According to PBEsol, a free-standing 2D crystal of CPH<sub>6</sub>F (remark: doubtful) has an electron affinity χ of 2.67 eV.
At the PBE level, Mg2SSe (space group P-4m2) (+1.2% biaxial strain in the (001) plane) (remark: without LO-TO splitting) shows a maximum zone-center phonon frequency (no LO-TO splitting) of 312 cm^-1.
According to LDA, LiLaBi<sub>2</sub>O<sub>7</sub> (space group #119) (in the unit cell of LiLaNb<sub>2</sub>O<sub>7</sub>) has an avg. NN distance r<sub>NN</sub> of 2.085 Å and a ⟨d⟩ from the Bi site to its 5 NNs of 2.031 Å.
At the PBEsol level, BaSrPb<sub>2</sub>O<sub>6</sub> (space group #44) (shear strain of +1.5% between the [100] and [010] directions) shows an avg. NN distance r<sub>NN</sub> of 2.253 Å, a minimum first-shell distance around O of 2.168 Å and a maximum first-shell O–neighbour separation r<sub>max</sub> of 2.194 Å.
According to MACE-MPA-0 (machine-learned potential), GaScO3 (space group I4/mcm) (remark: without LO-TO splitting) has a maximum zone-center phonon frequency (no LO-TO splitting) of 894 cm^-1.
At the PBE level, α-quartz silicon(IV) oxide (space group #154) shows a theoretical minimum direct energy gap of 5.968 eV. As measured, SiO2 (P42/mnm) has an optical gap of 8.75 eV (single crystal, 290 K, optical absorption threshold).
At the PBEsol level, SnSi<sub>7</sub> (space group #115) (in the unit cell of GeSi<sub>7</sub>) shows a shear modulus (VRH average) of 51.08 GPa, a Hill-averaged Young's modulus of 132.2 GPa, an elastic tensor component C<sub>11</sub> of 178.7 GPa, an elastic tensor component C<sub>12</sub> of 61.56 GPa, an elastic tensor component C<sub>13</sub> of 81.52 GPa and an elastic tensor component C<sub>33</sub> of 155.4 GPa.
According to PBE, ScAl<sub>3</sub>O<sub>6</sub> (space group #146) (+3.6% uniaxial deformation along [0001]) has a theoretical bandgap of 5.19 eV.
According to PBEsol, Hg<sub>3</sub>SSe<sub>2</sub> (space group #44) has a theoretical bandgap of 0.00 eV.
At the WC level, In<sub>6</sub>SbBi<sub>5</sub> (space group #25) (+1% (001) biaxial strain) (remark: doubtful) shows a density of states within about 0.4 eV of the Fermi energy of 0.318 states/eV per atom.
At the r2SCAN level, NiAg (space group #187) shows an average v<sub>F</sub> of 3.461 10⁵ m/s.
At the SevenNet-l3i5 (machine-learned potential) level, Cd<sub>3</sub>InAlO<sub>6</sub> (space group #160) shows a shear modulus (VRH average) of 27.38 GPa, a Hill-averaged Young's modulus of 76.62 GPa, an elastic tensor component C<sub>11</sub> of 154.3 GPa, an elastic tensor component C<sub>12</sub> of 99.59 GPa, an elastic tensor component C<sub>13</sub> of 104.4 GPa and an elastic tensor component C<sub>33</sub> of 240.0 GPa.
At the optB88-vdW level, BiGaSeTe<sub>2</sub> (space group #160) (remark: doubtful: the cell is unstable against strain in DFT) shows an elastic tensor component C<sub>11</sub> of 15.32 GPa, an elastic tensor component C<sub>12</sub> of 71.94 GPa, an elastic tensor component C<sub>13</sub> of 18.69 GPa, an elastic tensor component C<sub>33</sub> of 27.86 GPa and an elastic tensor component C<sub>44</sub> of -32.50 GPa.
According to PBE, α-Si3N4 (space group P31c) (-2.4% biaxial strain in the (0001) plane) has a perpendicular strain ε<sub>⊥</sub> along the (0001) normal of 1.431 %.
According to LDA, CuAu-I ordered InGaAs<sub>2</sub> (space group #115) has an average volume per atom of 24.7 Å3/atom.
At the PBE level, ZrNiSi<sub>2</sub> (space group #31) shows an average volume per atom of 14.5 Å3/atom.
At the LDA level, hexagonal zinc monosulfide shows an elastic tensor component C<sub>33</sub> of 153.4 GPa and an elastic tensor component C<sub>44</sub> of 29.26 GPa. In the lab, it shows a C33 of 138 GPa (single crystal, ultrasonic) and a C44 of 28.6 GPa.
According to PBEsol, ScInAl2N4 (space group Pm) has a conduction-band effective mass of 0.29 m_0.
At the PET-MAD-S 1.6 (machine-learned potential) level, Nb<sub>2</sub>Ru<sub>4</sub>CuAl<sub>3</sub> (space group #38) (-0.8% (010) biaxial strain) shows an average volume per atom of 14.2 Å3/atom.
At the EAM (force field) level, hcp cobalt metal shows an average volume per atom of 11.1 Å3/atom. Experimentally, Co (P63/mmc) has a volume of 11.07 Å³/atom (diffraction).
At the PBE+D3(BJ) level, BiSbSe<sub>2</sub>Te (space group #12) (-1% uniaxial deformation along [001]) shows a maximum first-shell Te–neighbour separation r<sub>max</sub> of 3.190 Å and an average lateral strain of 0.352 %.
According to PBEsol, tungsten(IV) sulfide (WS<sub>2</sub>) (space group #136) has a density of states within about 0.2 eV of the Fermi energy of 0.527 states/eV per atom.
At the PBEsol level, lithium zirconium nitride (Li<sub>2</sub>ZrN<sub>2</sub>) (space group #164) (+3% uniaxial deformation along [11-20]) shows an average lateral strain of -0.572 %.
According to LDA, zinc monoxide (ZnO) (space group #216) has a shear modulus (VRH average) of 40.39 GPa, a Hill-averaged Young's modulus of 111.9 GPa and an E − E<sub>WZ</sub> of 6.56 meV/atom. Experimentally, ZnO (P63mc) has a Young's modulus of 129 GPa (approximate, value used for microwire). Experimentally, ZnO (wurtzite, P63mc) has a shear modulus of 45 GPa.